{"formula": "AlB₂P₂N", "sg": "P3m1", "xc": "r2SCAN", "cell volume per atom [A^3/atom]": 11.2}
{"formula": "ZnAl", "sg": "R3̄m", "case": "ε_biax = +1% in the (0001) plane", "xc": "PBE", "cell volume per atom [A^3/atom]": 16.0}
{"formula": "Cd₄SeTe₃", "sg": "P3m1", "case": "ε_biax = +1% in the (0001) plane", "xc": "PBEsol", "cell volume per atom [A^3/atom]": 33.1}
{"formula": "MgLiSn", "sg": "F4̄3m", "case": "+2% strain applied along the [111] axis", "xc": "SCAN", "cell volume per atom [A^3/atom]": 21.8}
{"formula": "Cd₂HgS₂Se", "sg": "Imm2", "xc": "PET-OMAD-S (machine-learned potential)", "cell volume per atom [A^3/atom]": 26.0}
{"formula": "rock-salt NaBr", "case": "ε_biax = -3.6% in the (001) plane", "observed": "unstrained NaBr (Fm-3m): volume 26.65 Å³/atom (305 K, diffraction)", "xc": "CHGNet 0.3.0 (machine-learned potential)", "cell volume per atom [A^3/atom]": 26.5}
{"formula": "CdPdAl₂", "sg": "Fm3̄m", "xc": "PBE", "cell volume per atom [A^3/atom]": 16.8}
{"formula": "Sn₃S₅Se", "sg": "P3m1", "case": "at a pressure of 1 GPa", "xc": "r2SCAN+rVV10", "cell volume per atom [A^3/atom]": 22.8}